PdCu2Sn4 in R-3m was studied in SevenNet-0 (machine-learned potential), where its mean atomic volume equals 21 Å³/atom. Au2GeS3 in Cmc2_1 was studied in r2SCAN, where its electron effective mass equals 0.51 m_0. As measured, YCuO2 (P63/mmc) at ambient pressure has a = 3.522, c = 11.42 Å (powder). 2H-YCuO2 in P6_3/mmc (under 5 GPa) was studied in r2SCAN, where its lattice parameter a equals 3.475 Å, its c-axis lattice parameter equals 11.30 Å, its density equals 5.182 g/cm³, its mean nearest-neighbor separation equals 1.914 Å, its shortest O–neighbor distance in the first coordination shell equals 1.800 Å and its maximum first-shell bond length around oxygen equals 1.800 Å. Within r2SCAN0, BaSc2S2Se2 in Cccm is found to have a calculated smallest valence-to-conduction band gap at the same k-point of 4.511 eV. Within SevenNet-l3i5 (machine-learned potential), Ti2NbZn in Cmmm is found to have a mean atomic volume of 17 Å³/atom. Within r2SCAN, ordered Si0.5Sn0.5 in P6_3mc (-1% equibiaxial strain in (0001)) is found to have a lowest optical-branch frequency at the BZ center (negative for an imaginary mode) of 30.25 cm-1. Within r2SCAN, ordered InP0.5As0.25Sb0.25 in P-4m2 is found to have a calculated band gap of 0.2 eV. Experiment gives MgS (Fm-3m) a volume of 17.61 Å³/atom (diffraction). Within optB88-vdW, magnesium sulfide (MgS) in P4_2/mnm is found to have a mean atomic volume of 24 Å³/atom. Within PBEsol, cobalt distannide (CoSn2) in I4/mcm (-3% uniaxial strain parallel to [110]) is found to have a N(E) within ~0.2 eV of EF of 0.503 states/eV per atom, a strain energy Es of 10.15 meV/atom and a uniaxial normal stress (compression negative) of -5.977 GPa. Ba2ZnSeO6 in Fm-3m (+1.2% equibiaxial strain in (001)) was studied in PBEsol (remark: without LO-TO splitting), where its highest Γ-point phonon frequency equals 611 cm-1. Within HSEsol, MnCo in Pmma (+0.5% equibiaxial strain in (001)) is found to have a lowest optical-branch frequency at the BZ center (negative for an imaginary mode) of 166.1 cm-1. Within optB86b-vdW, Co2Pd5Pt in I4/mmm is found to have a calculated band gap of 0.0 eV.